First-principles data

Within r²SCAN, ZrMn6AlInSn4 (No. 187) is found to have a formation enthalpy of -0.2 eV atom⁻¹.
the hafnium tantalum titanium oxide Hf2TaTiO8 (No. 21) was studied in r²SCAN, where its net spin moment equals 0.1 Bohr magnetons per atom.
Within r²SCAN, a substitutional P impurity at the N site in molybdenum nitride Mo3N2 (No. 166) (1/14 substitution) is found to have a substitution energy of 1.8 eV.
Within r²SCAN, KNOF2 (100) (No. 62) (10.3 Å thick film) is found to have a nearest-neighbor distance averaged over all atoms of 1.728 Å, a film thickness measured between the outermost atomic centers of 10.14 Å and a closest atom–atom distance of 1.129 Å.
Within r²SCAN, a freestanding sheet of ThOHCl (No. 166) (2L) is found to have an E_vac − E_CBM of 3.8 eV.
Within PET-OMat-S (machine-learned potential), Hf2Pd3Ag intermetallic (No. 99) (remark: without LO-TO splitting) is found to have a highest phonon wavenumber at q = 0 (without LO–TO splitting) of 178 1/cm.
A substitutional Br impurity at the Te site (site 1 of 2) in Sc4AsTe3 (No. 139) (1/12 substitution) was studied in r²SCAN, where its unit-cell parameter a equals 5.745 Å, its cell length c equals 11.79 Å, its average distance from the impurity site to the 6 nearest atoms equals 3.090 Å and its per-atom volume change ΔV/V0 equals -0.258 %.
Sr3Sn5 intermetallic (No. 63) was studied in r²SCAN, where its formation enthalpy equals -0.6 eV atom⁻¹.
Within PBEsol, a substitutional Y impurity at the Sn site in Ni3Sn intermetallic (No. 194) (1/6 substitution) is found to have an average DOS within approximately ±0.4 eV of the Fermi level of 0.859 states/eV per atom.
Within HISS, a sheet of Cu2TeBr6 (R-3) (1 layer) is found to have an effective mass of electrons of 0.54 m_e.
Within vdW-DF3-opt1, Se substituting for I in a sheet of La2GeI2 (1 in 14) (remark: doubtful: it includes the strain energy of another functional's geometry) is found to have a substitution energy of 0.9 eV.
the zirconium cobalt sulfide Zr2CoS4 (No. 8) was studied in HSEsol, where its max. atomic spin moment ms equals 1.632 μ_B.
Within SevenNet-l3i5 (machine-learned potential), a neutral O vacancy (next to 1 Bi) in Gd6BiO12 (R-3) (38-atom cell, from the pure elements) is found to have an energy of formation of 1.1 eV.
TiAu3Zn2 intermetallic (No. 123) was studied in PET-OMat-S (machine-learned potential), where its volume equals 17 Å^3/atom.
The (100) face of cadmium zinc telluride CdZn4Te5 (No. 82) (9.7 Å thick film) was studied in HSE06, where its computed VBM–CBM gap equals 2.1 eV.
Within HSE06, a neutral vacancy on the Sc sublattice in scandium tin oxide Sc3SnO (No. 221) (supercell size: 35 atoms, reference: pure elements) (remark: doubtful: it includes the strain energy of another functional's geometry) is found to have an energy of formation of -0.4 eV.
Within HSE06+D3, MgGeO3 (No. 11) is found to have a volume of 12 Å^3/atom. Experiment gives MgGeO3 (C2/c) a volume of 10.88 Å³/atom (293 K, diffraction).
Within HSE06, a neutral Te-on-Si antisite (4-fold site) in a sheet of Si2Te3 (30-atom cell) is found to have an average DOS within approximately ±0.4 eV of the Fermi level of 0.258 states/eV per atom.
A neutral vacancy on the Na sublattice in potassium sodium tantalum oxide KNaTa2O6 (No. 38) (supercell size: 40 atoms, reference: pure elements) was studied in MACE-MPA-0 (machine-learned potential), where its energy of formation equals 3.2 eV.
A substitutional Mg impurity at the Ir site (site 1 of 2) in TaIr intermetallic (No. 51) (1/12 substitution) was studied in LDA (remark: doubtful: it includes the strain energy of another functional's geometry), where its substitution energy equals 2.2 eV.
A substitutional Nb impurity at the Ti site in titanium nickel germanide TiNiGe (No. 129) (1/8 substitution) was studied in PBEsol, where its average DOS within approximately ±0.4 eV of the Fermi level equals 0.595 states/eV per atom.
The (110) face of Ba4SrZn5 intermetallic (No. 123) (8.4 Å thick film) was studied in r²SCAN, where its computed VBM–CBM gap equals 0.0 eV.
Ti4MoIr5 intermetallic (No. 123) was studied in N12, where its average DOS within approximately ±0.2 eV of the Fermi level equals 1.001 states/eV per atom.
the rubidium rhodium oxide Rb4RhO4 (No. 12) was studied in vdW-DF-cx, where its volume equals 21 Å^3/atom.
Within r²SCAN, the (100) face of strontium calcium mercury arsenide SrCaHgAs2 (No. 36) (8.7 Å thick film) is found to have a computed VBM–CBM gap of 0.8 eV.
Within PBEsol, V4AuSiC2 (11-20) (No. 187) (5.8 Å thick film) is found to have a computed VBM–CBM gap of 0.0 eV.
Within r²SCAN, Ti3SiC (No. 62) is found to have a formation enthalpy of -0.9 eV atom⁻¹.
Sr substituting for Y (next to 12 Y) in CaY3 (P-6m2) (1 in 27) was studied in PBEsol, where its average DOS within approximately ±0.4 eV of the Fermi level equals 1.661 states/eV per atom.
RhAg3Zn4 intermetallic (No. 123) was studied in PBEsol, where its average DOS within approximately ±0.2 eV of the Fermi level equals 0.252 states/eV per atom.
A substitutional Ni impurity at the Co site (site 1 of 4) in CoCu intermetallic (No. 160) (6.25% Ni substitution) was studied in r²SCAN, where its average DOS within approximately ±0.4 eV of the Fermi level equals 0.596 states/eV per atom, its electron spin polarization in an energy window around EF equals -51.59 %, its net μ_spin per cell equals 27.42 μ_B and its max. atomic spin moment ms equals 1.920 μ_B.
A substitutional Mg impurity at the Ag site (4-fold site) in Ba2Ag3GaAl4 intermetallic (No. 115) (8.33% Mg substitution) was studied in HSE06, where its average DOS within approximately ±0.4 eV of the Fermi level equals 0.466 states/eV per atom.
Within HSE06, the (110) surface of Sr2GeO4 (P21/m) (7.9 Å film) is found to have a computed minimum vertical band gap of 3.890 eV.